PBEsol+DMFT predicts that TiNb2Mn3 (P4/mmm, no. 123) (+3.6% strain along the [001] axis, no transverse cell relaxation) has a largest long-lived d-shell local moment in the paramagnetic state of 0.307 μ_B, a maximum instantaneous local moment of a d shell of 1.935 μ_B and a ratio of the quasiparticle effective mass to the band mass of 1.398.

DFT-LDA gives InScPt2Ga2 (P-3m1, no. 164) (at 2.5 GPa) an electronic DOS in a window of about ±0.2 eV centered on the Fermi energy of 0.449 states/eV per atom.

HSE06 hybrid DFT gives AuPd4In (Cmmm) (remark: doubtful: it relaxed to a cell whose proportions differ from the given one's by over 8%) a bulk modulus B of 151 GPa.

r2SCAN meta-GGA gives Hf6CrOsRu4 (Immm, no. 71) an electronic DOS in a window of about ±0.4 eV centered on the Fermi energy of 0.399 states/eV per atom, a spin polarization ratio near the Fermi energy of -53.33 % and a highest spin moment of any atom of 2.128 μ_B.

DFT (PBEsol) gives CaGeSe2O8 (R-3m, no. 166) (fixed CaGeS2O8 cell) a m_h* (harmonic average over directions) of 1.563 mₑ.

DFT (PBEsol) predicts that CrCo8 (I4/mmm, no. 139) (+1.6% [100] uniaxial strain) (remark: doubtful) has an average volume per atom of 10.5 Å³ per atom.

DFT (PBEsol) gives Co2AlSn (P4/mmm, no. 123) (P4/mmm configuration, 33% heteroatomic pairs) an electronic DOS in a window of about ±0.4 eV centered on the Fermi energy of 0.543 states/eV per atom, a spin polarization ratio near the Fermi energy of 3.58 %, a highest spin moment of any atom of 0.651 μ_B and a total energy minus that of the P4/mmm configuration in which 67% of pairs are unlike of 8.454 meV atom⁻¹.

optB88-vdW gives NbSi (Cmmm) an electronic DOS in a window of about ±0.2 eV centered on the Fermi energy of 0.551 states/eV per atom and a ⟨v_F⟩ of 6.849 10⁵ m/s.

B3PW91 gives Pb4H6Cl10Si4 (P-1, no. 2) (-3.6% strain along the [100] axis, no transverse cell relaxation) a computed E_g^dir of 3.354 eV.

v2-sregTM gives Ni2Pd2SbAs (P4mm, no. 99) an electronic DOS in a window of about ±0.2 eV centered on the Fermi energy of 0.743 states/eV per atom.

r2SCAN meta-GGA predicts that Li2Ta2SeTe3 (P3m1, no. 156) has a bulk modulus B of 59 GPa.

r2SCAN meta-GGA gives Cu2MgSnS3Se (Cc) a mean bond length between the Mg site and its 4 nearest neighbours of 2.487 Å.

rev-vdW-DF2 predicts that In2GaSe2S (P3m1) (+2.4% shear strain between [1-100] and [0001]) has a conduction-band effective mass of 0.07 mₑ.

rVV10 gives C6Br6 (P21/c, no. 14) ((100) plane strained biaxially by +1.5%) an average volume per atom of 21.0 Å³ per atom.

HSE06 hybrid DFT predicts that HfCd (P4/nmm, no. 129) (fixed HfAg cell) has a computed E_gap of 0.00 eV.

r2SCAN meta-GGA predicts that SrMgAg2In2 (P-3m1) (+0.5% biaxial strain in the (0001) plane) has a strain component in the direction normal to (0001) of -0.261 %.

r2SCAN meta-GGA predicts that Cr2Ni2C (R-3m, no. 166) has an average volume per atom of 10.1 Å³ per atom.

PET-OMAD-S (machine-learned potential) predicts that Nb3Ir2 (P4/mmm, no. 123) has a frequency of the lowest Γ-point optical mode (negative values denote imaginary frequencies) of 34.43 cm⁻¹.

r2SCAN meta-GGA predicts that ZrIr2Pd (P4/mmm, no. 123) has an elastic modulus C13 of 195.2 GPa, an elastic modulus C33 of 373.6 GPa, an elastic modulus C44 of 166.6 GPa, a ν_H of 0.275, a v_L (polycrystal) of 5.296 km/s and a polycrystalline transverse sound velocity of 2.951 km/s.

MACE-MPA-0 (machine-learned potential) predicts that VSnO2 (R-3m) has a frequency of the lowest Γ-point optical mode (negative values denote imaginary frequencies) of 57.29 cm⁻¹.

HSE06 hybrid DFT gives Mg4Pt3Al (P4/mmm, no. 123) (remark: doubtful: it includes the strain energy of another functional's geometry) an enthalpy of formation of -0.77 eV atom⁻¹.

r2SCAN meta-GGA gives RuIrO4 (Pmn21) (+1.2% biaxial strain in the (001) plane) an a of 3.185 Å, a cell length b of 9.100 Å, a lattice constant c of 4.415 Å, a crystal density of 9.274 g/cm3, a mean distance to the closest neighbouring atom of 1.948 Å and a shortest O–neighbor distance in the first coordination shell of 1.925 Å.

rVV10 gives C14H6Br2O2 (P-1, no. 2) (at 2 GPa) an average volume per atom of 10.5 Å³ per atom. As measured, C14H6Br2O2 (P-1) at ambient pressure has a volume of 11.91 Å³/atom (100 K, diffraction).

DFT-LDA gives Y2CrNiGe4 (Amm2, no. 38) (remark: not the ground state; doubtful: it includes the strain energy of another functional's geometry) an enthalpy of formation of -0.52 eV atom⁻¹.